Simulation summary

ordered In0.2Al0.8 in I4/mmm, tetragonal was studied in DFT (PBE), where its lattice constant a equals 2.969 Å, its lattice constant c equals 21.22 Å, its density equals 3.957 g/cm³ and its mean distance to the nearest neighbour equals 2.876 Å. GaTaS2Se2 in Pm was studied in r2SCAN+D3(BJ) (remark: doubtful), where its hole mass (harmonic mean over directions) equals 0.298 m_e. Within DFT (PBEsol), NbN (niobium nitride) in P6_3mc, hexagonal is found to have a density of states within about 0.2 eV of the Fermi level of 0.290 states/eV per atom, a mean Fermi velocity of 3.292 10⁵ m/s and an energy relative to the P63/mmc (form 1) structure of 264.6 meV/atom. Within DFT (PBE), Ba2YNbO6 (barium yttrium niobium oxide) in Fm-3m, cubic is found to have a lattice constant a of 8.504 Å, a density of 5.967 g/cm³, a mean distance to the nearest neighbour of 2.231 Å, a shortest distance from Y to its first shell of neighbours of 2.245 Å and a longest distance from Y to its first shell of neighbours of 2.245 Å. In experiments on it, a = 8.434 Å (295 K, powder XRD) and the density is 6.11 g/cm³. YB2 (yttrium boride) in P6/mmm, hexagonal (using the ScB2 cell parameters) was studied in DFT (r2SCAN), where its bulk modulus equals 300 GPa. Li2CdV2O7 (lithium cadmium vanadium oxide) in I4/mmm, tetragonal was studied in DFT (r2SCAN), where its net magnetic moment equals 0.00 μB per atom. LiCl (lithium chloride) in P6_3/mmc, hexagonal was studied in DFT (PBE), where its formation energy equals -1.74 eV per atom. When LiCl (Fm-3m) is measured, the formation enthalpy is -409 kJ/mol, or -2.12 eV/atom (298 K, thermochemical tables). Within vdW-DF-cx, LiCuZr4Sb6 (lithium copper zirconium antimonide) in I-42m, tetragonal (uniaxial [110] strain of -3%, laterally clamped) is found to have a density of states within about 0.4 eV of the Fermi level of 0.549 states/eV per atom and a uniaxial stress, positive in tension of -4.038 GPa. Cu3Au-type PdAu3 was studied in DFT (r2SCAN) (remark: doubtful: it includes the strain energy of another functional's geometry), where its formation energy equals -0.08 eV per atom. In the lab, PdAu3 (alloy, Fm-3m) shows a formation enthalpy of -32 kJ/mol (298 K, direct reaction calorimetry). Within RPBE, a sheet of WSTe (remark: doubtful) is found to have an ionization potential of 3.74 eV. Within PET-OMat-S (machine-learned potential), Pt2Ni2GeSi3 in Pm, monoclinic is found to have a volume of 14.2 Å³ per atom. Within PET-OMat-S (machine-learned potential), high-pressure δ-V2O5 is found to have a volume of 10.7 Å³ per atom. As measured, V2O5 (Pmmn) has a volume of 12.65 Å³/atom (diffraction). CuAl2-type CrSb2 in I4/mcm (spins alternating (110) planes) was studied in DFT (PBE), where its volume equals 20.5 Å³ per atom. When CrSb2 (Pnnm) is measured, the volume is 22.59 Å³/atom (diffraction). Within DFT (PBEsol), MnCO3 in R-3c, rhombohedral (under 5 GPa pressure) is found to have a volume of 9.7 Å³ per atom. Measurements on MnCO3 (R-3c) at ambient pressure find a volume of 10.32 Å³/atom (diffraction). Ti2Pt2S7Se in Cm was studied in DFT (PBEsol), where its volume equals 19.1 Å³ per atom. Within PW91, Pb4C3Ge in P-43m, cubic (remark: doubtful: it includes the strain energy of another functional's geometry) is found to have a formation energy of 1.26 eV per atom. NbMoN2 (niobium molybdenum nitride) in P-3m1, trigonal was studied in DFT (PBEsol), where its formation energy equals -0.94 eV per atom. Zn3WN4 in Pmn21 (-2.4% biaxial strain in the (100) plane) was studied in DFT (PBEsol), where its longest distance from W to its first shell of neighbours equals 1.883 Å and its strain normal to the (100) plane equals 2.382 %. Within GW (G0W0@PBE), wurtzite AlN in P63mc is found to have a calculated band gap of 5.53 eV. In the lab, it shows a band gap of 6.28 eV (hexagonal, 0 K). SrAl2HfO6 (strontium aluminum hafnium oxide) in I-42m, tetragonal was studied in DFT (r2SCAN), where its lowest optical phonon at the zone centre (negative if imaginary) equals -236.5 cm⁻¹. Ge2Sn in I4/mmm, tetragonal was studied in rev-vdW-DF2 (remark: doubtful), where its mean Fermi velocity equals 11.51 10⁵ m/s. ordered Cs0.5Li0.5Se in P6_3/mmc, hexagonal was studied in DFT (LDA) (remark: doubtful: it includes the strain energy of another functional's geometry), where its formation energy equals -0.70 eV per atom. Within MACE-MPA-0 (machine-learned potential), NaFeAs (sodium iron arsenide) in P4/nmm, tetragonal (+2.4% biaxial strain in (001), no Poisson relaxation) is found to have an energy relative to the unstrained cell of 8.291 meV/atom and a mean in-plane stress, positive in tension of 3.062 GPa. AlB2-type ScB2 (under 6 GPa pressure) was studied in DFT (PBE), where its change in volume equals -2.934 %. Within DFT (PBE), TaWTiN3 (tantalum tungsten titanium nitride) in Cm, monoclinic (-0.5% axial strain in the [010] direction) is found to have a lattice constant a of 7.570 Å, a lattice constant b of 2.886 Å, a lattice constant c of 5.763 Å, a density of 12.27 g/cm³, a mean distance to the nearest neighbour of 2.166 Å and a shortest distance from Ta to its first shell of neighbours of 2.174 Å. ordered MoSe1.5Te0.5 in P3m1, trigonal (ordered P3m1 structure with 24% unlike-atom pairs) was studied in PBE+D3(BJ), where its volume equals 20.8 Å³ per atom. Ge3Si5 in Amm2 (+2% biaxial strain in the (100) plane) was studied in DFT (PBEsol), where its longest distance from Ge to its first shell of neighbours equals 2.470 Å and its strain normal to the (100) plane equals -0.891 %. 3C-SiC in F-43m (-0.5% biaxial strain in the (001) plane) was studied in PBE+D3(BJ), where its mean electronic relative permittivity equals 6.928, its long-wavelength refractive index (mean over directions) equals 2.632 and its birefringence (extraordinary less ordinary index) equals 0.006. As measured, unstrained SiC (3C, F-43m) has an electronic permittivity of 6.52. As measured, unstrained SiC (phase not stated) has a size of the birefringence of 0.043 (single crystal, at 589 nm). As measured, unstrained SiC (β (zincblende), F-43m) has a refractive index of 2.63 (at 671 nm, lithium light). TaMo3As4 (tantalum molybdenum arsenide) in P-6m2, hexagonal was studied in SevenNet-l3i5 (machine-learned potential), where its volume equals 16.8 Å³ per atom. Within DFT (PBE), Sn2GeSe3 in P-3m1, trigonal is found to have a density of 5.840 g/cm³, a mean distance to the nearest neighbour of 2.938 Å, a lattice constant a of 4.176 Å, a lattice constant c of 10.30 Å and a mean distance from the Se site to its 6 nearest neighbours of 2.961 Å. ordered Ge0.6Si0.4 in R3m, rhombohedral was studied in GFN1-xTB (tight binding), where its lowest optical phonon at the zone centre (negative if imaginary) equals 43.83 cm⁻¹. Within DFT (PBE), YSc2In2N5 (yttrium scandium indium nitride) in R3m, rhombohedral is found to have a volume of 12.7 Å³ per atom.